| crystal | symmetry | case | experimental value | functional | remark | result |
|---|---|---|---|---|---|---|
| ordered Hg0.8Zn0.2Se | R3m, No. 160 | +1% biaxial strain in (0001), no Poisson relaxation | - | BLYP | - | energy relative to the unstrained cell 2.226 meV/atom; mean in-plane stress, positive in tension 1.129 GPa |
| KH2N | I-4 | at 2 GPa | KH2N (P21/m) at ambient pressure: volume 13.86 Å³/atom (diffraction) | optB88-vdW | doubtful: it relaxed to a cell whose proportions differ from the given one's by over 8% | volume 15.7 Å³/atom |
| cubic perovskite rubidium zinc fluoride | Pm-3m, No. 221 | - | - | DFT-r2SCAN | - | theoretical band gap 4.66 eV |
| Nb2CSi | R-3m, No. 166 | - | - | PET-OMat-S (machine-learned potential) | - | lowest optical phonon at the zone centre (negative if imaginary) 163.2 cm⁻¹ |